Computed values

LDA run on Mn-Al compound MnAl5 (space group P-62m, No. 189), biaxially strained by +1.5% in the (0001) plane (remark: without LO-TO splitting) finished: top zone-centre optical mode = 414 1/cm
PET-OMat-S (machine-learned potential) run on ZrTa2Rh9 (space group P-3m1), -2% uniaxial strain along [11-20] (remark: without LO-TO splitting) finished: top zone-centre optical mode = 248 1/cm
r²SCAN+D3(BJ) run on Hf2TiS6 (space group P-3m1) (remark: without LO-TO splitting) finished: top zone-centre optical mode = 356 1/cm
r²SCAN+D3(BJ) run on SrCd3S4 (space group P4/mmm) (remark: without LO-TO splitting) finished: top zone-centre optical mode = 302 1/cm
GGA-PBEsol run on Zr-W-Rh compound Zr2WRh (space group P4/mmm, No. 123) (remark: without LO-TO splitting) finished: top zone-centre optical mode = 239 1/cm
r²SCAN run on Cd2Hg4STe5 (space group P3m1, No. 156), +1.5% strain along [1-100], no Poisson relaxation (remark: without LO-TO splitting) finished: top zone-centre optical mode = 259 1/cm
SevenNet-l3i5 (machine-learned potential) run on magnesium zinc selenide Mg3ZnSe4 (space group P4/mmm, No. 123) (remark: without LO-TO splitting) finished: top zone-centre optical mode = 211 1/cm
GGA-PBEsol run on lithium calcium aluminum oxide LiCa2AlO4 (space group I-42m, No. 121) (remark: without LO-TO splitting) finished: top zone-centre optical mode = 655 1/cm
GGA-PBEsol run on HfMo2Si2C5 (space group P3m1, No. 156) (remark: without LO-TO splitting) finished: top zone-centre optical mode = 775 1/cm
r²SCAN run on In5AlAs6 (space group P3m1), -0.75% uniaxial strain along [1-100] (remark: without LO-TO splitting) finished: top zone-centre optical mode = 356 1/cm
r²SCAN+D3(BJ) run on KNbO3 (space group R-3) (remark: without LO-TO splitting) finished: top zone-centre optical mode = 793 1/cm [measured: KNbO3 (orthorhombic perovskite, Amm2): highest zone-centre phonon = 601 cm⁻¹ (ceramic, Raman)]
GGA-PBEsol run on V3Al (space group P4/mmm), -2.4% biaxial strain in the (100) plane, other dimensions held (remark: without LO-TO splitting) finished: top zone-centre optical mode = 361 1/cm